Calculated properties

## Ca$_{2}$FeMoBi$_{4}$ (P$\bar{4}$m2), under 6 GPa pressure
DFT (r2SCAN) results
volume per atom: 24.0 Å³/atom

## HfGe$_{4}$SiN$_{8}$ (R3m)
DFT (PBEsol) results
volume per atom: 10.3 Å³/atom

## W2MoNbS8 (P-6m2)
GFN1-xTB (tight binding) results
volume per atom: 17.0 Å³/atom

## TaPtSe$_{4}$ (C2/m), under 3 GPa pressure
PBE+D3(BJ) results
volume per atom: 20.4 Å³/atom

## Au2PbP2 (Cmcm)
DFT (PBE) results
volume per atom: 21.6 Å³/atom
experimental value: volume 20.64 Å³/atom (diffraction)

## ordered Sn$_{0.5}$Ge$_{0.5}$O$_{2}$ (P2/c), (100) biaxial strain, ε = -1.2%
rigid-ion Morse (force field) results
volume per atom: 10.4 Å³/atom

## HfTi2O6 (C222)
DFT (PBE) results
volume per atom: 21.6 Å³/atom

## PdNiGe (Amm2)
DFT (r2SCAN) results
volume per atom: 13.5 Å³/atom

## InAlSb2 (P3m1), -1% biaxial strain in the (0001) plane
DFT (PBEsol) results
volume per atom: 31.4 Å³/atom

## Li$_{2}$Pd$_{4}$BiAsO$_{8}$ (P4mm)
DFT (PBE) results
volume per atom: 13.3 Å³/atom

## Ga$_{4}$Cl$_{7}$ (R$\bar{3}$m), under 4 GPa pressure
DFT (r2SCAN) results
volume per atom: 22.9 Å³/atom

## LiMg2 (P63/mmc), -2% uniaxial strain along [0001]
DFT (PBEsol) results
volume per atom: 20.9 Å³/atom